Calculated properties

MgLaY, (100) film, about 8 Å thick, with Zn for the outermost Mg | DFT (PBEsol) | calculated energy band gap 0.00 eV
AgZnPO4 (I-4) | PBEsol+U | calculated energy band gap 1.97 eV
ordered Sn0.5Si3.5C (Cm) | rSCAN | calculated energy band gap 0.00 eV
TaTe2Se2 (Pma2) | HSE06 hybrid DFT | calculated energy band gap 0.00 eV
Fr2HgF2Cl2 (I4/mmm), (001)-oriented surface, 8.0 Å thick | r2SCAN meta-GGA | calculated energy band gap 3.05 eV
ZrWS3Se (Pm) | HSE06 hybrid DFT | calculated energy band gap 0.00 eV
lead cadmium selenide (PbCdSe2) (P6_3mc) | rSCAN | calculated energy band gap 1.39 eV
silver indium selenide (AgInSe2) (Pna2_1), (100)-oriented surface, 7.3 Å thick | HSE06 hybrid DFT | calculated energy band gap 1.97 eV; vs experimental value: bulk AgInSe2 (I-42d): band gap = 1.18 eV
YHf4Ru5 intermetallic (P4/mmm), (110)-oriented surface, 9.1 Å thick | HSE06 hybrid DFT | calculated energy band gap 0.00 eV
ordered PbS0.4Se0.6 (Immm) | HSE06 hybrid DFT | calculated energy band gap 0.80 eV
Y4Zn3Sn (R-3m), (10-10) surface, 7.3 Å film | HSE06 hybrid DFT | calculated energy band gap 0.00 eV
CdSn4Te5 (I4) | HSE06 hybrid DFT | calculated energy band gap 0.00 eV
Pb3S2Se (Immm), (100) surface, 10.5 Å film | HSE06 hybrid DFT | calculated energy band gap 0.40 eV
V2MoMn intermetallic, (110)-oriented film, ca. 8 Å thick, outermost manganese exchanged for cobalt | HSE06 hybrid DFT | calculated energy band gap 0.00 eV
YGa4 (Imma), (100) surface, 6.6 Å film | r2SCAN+SOC | calculated energy band gap 0.00 eV
calcium arsenide (CaAs) (P-62m) | PBEsol+D3 | calculated energy band gap 0.00 eV
barium lanthanum oxide (BaLa2O2) (I4/mmm) | vdW-DF3-opt1 | calculated energy band gap 0.00 eV
V3Mo intermetallic (Fm-3m), (110)-oriented surface, 8.5 Å thick | WC | calculated energy band gap 0.00 eV
titanium vanadium tin sulfide (Ti2VSn2S10) (C2/m), free-standing 2D crystal, 1L | HSE06+D3(BJ) | calculated energy band gap 0.86 eV
titanium cobalt nickel germanide (Ti2CoNiGe2) (Pmc2_1) | DFT (PBEsol) | calculated energy band gap 0.00 eV
RaO (Fm-3m), (110) surface, 16.0 Å film | N12-SX | calculated energy band gap 1.92 eV
VHf3NbC5 (Imm2), (010) surface, 6.7 Å film | DFT (PBEsol) | calculated energy band gap 0.00 eV
ThTlTe2Br (P2_1/m), (100)-oriented surface, 9.1 Å thick | HSE06 hybrid DFT | calculated energy band gap 1.95 eV
Ti2CoGa intermetallic (P4/mmm), (110)-oriented surface, 5.9 Å thick | AM05 | calculated energy band gap 0.00 eV
niobium selenide (Nb2Se3) (P3m1), free-standing 2D crystal, 1L | HISS | calculated energy band gap 0.00 eV; vs experimental value: bulk Nb2Se3 (P21/m): band gap = 0 eV (a metal, no gap)
calcium tin telluride (CaSn2Te3) (P-3m1) | DFT-LDA | calculated energy band gap 0.62 eV
GaAl3N3As (P3m1), (11-20)-oriented surface, 6.5 Å thick | r2SCAN+D3(BJ)-ATM | calculated energy band gap 1.16 eV
Hf6PdGa2 (P-62m), (10-10) surface, 6.7 Å film | DFT-LDA | calculated energy band gap 0.00 eV
CeRuSn intermetallic (C2/m), (001)-oriented surface, 19.2 Å thick | r2SCAN meta-GGA | calculated energy band gap 0.00 eV
Mo2Ru4CuAl intermetallic (R-3m), (11-20)-oriented surface, 8.5 Å thick | HSE06 hybrid DFT | calculated energy band gap 0.00 eV
AuCu2Sn4, (0001) film, about 9 Å thick (on the ordered crystal's own axes), with In for the outermost Sn | r2SCAN meta-GGA | calculated energy band gap 0.00 eV
ordered Sn0.25Si0.75Se2 (C2) | BEEF-vdW | calculated energy band gap 1.58 eV